DFT results

CdI2-type SnSe₂ by LDA -> volume 24.5 Å³ per atom [experiment: volume = 25.73 Å³/atom (diffraction)]
MgGeO₃ (R32), +1.6% (112̄0) biaxial strain by MACE-MPA-0 (machine-learned potential) -> volume 10.2 Å³ per atom [experiment: unstrained MgGeO3 (C2/c): volume = 10.88 Å³/atom (293 K, diffraction)]
BaCaTa2O6 (I-42m) by PBE -> volume 13.5 Å³ per atom
CsPbBrCl₂ perovskite (P4/mmm) by PBEsol -> volume 37.0 Å³ per atom
BaCdBiF (P4/nmm), +2% uniaxial strain along [001] by PBE -> volume 27.9 Å³ per atom
TiIrSi₂ (P2₁/m), +1% (001) biaxial strain by PET-MAD-S 1.6 (machine-learned potential) -> volume 14.2 Å³ per atom
MnCo (Pm3̄m), -1.5% (111) biaxial strain by MEAM (force field) -> volume 11.2 Å³ per atom
AlBNAs (P6̄m2) by PBE+D3(BJ) -> volume 16.3 Å³ per atom
FeNi₂O₄ (Fd3̄m) by PBE (remark: doubtful) -> volume 9.6 Å³ per atom
Sr₂HfRuO₆ (P4/mmm) by PBE -> volume 13.4 Å³ per atom
MoReS₂Te₂ (P6̄m2) by LDA -> volume 20.3 Å³ per atom
Ti₂NbVO₈ (C2/m), under 1.5 GPa by CHGNet 0.3.0 (machine-learned potential) -> volume 11.1 Å³ per atom
AlInGa6Sb6As2 (Imm2), -2.4% uniaxial strain along [010] by PET-OMat-S+D3(BJ) (machine-learned potential) -> volume 27.8 Å³ per atom
PbCdSSe (R3m) by revTPSS -> volume 24.4 Å³ per atom
CsCl-type RuSi (Pm3̄m) by PET-MAD-S 1.6 (machine-learned potential) -> volume 12.4 Å³ per atom
Ti₂CrN₃ (P3̄m1), uniaxial [0001] strain of +3% by PBE -> volume 9.5 Å³ per atom